Calculated properties

compound, space group, case, theory, remark, result, measured
gupeiite (triiron silicide), -, uniaxially strained by -3.6% along [110], r2SCAN, -, volume 11.2 Å3/atom, unstrained Fe3Si (Fm-3m): volume = 11.34 Å³/atom (diffraction)
Al2Ni4ZrHf, P-6m2, -, PBEsol, without LO-TO splitting, ω_max(Γ) 362 cm^-1, -
MgCdZn4O6, Pmm2, -, r2SCAN, -, CBM effective mass 0.22 m0, -
Mn4CdSe4Te, Cm, -, r2SCAN, not the ground state, largest local magnetic moment (spin contribution) 4.453 μB, -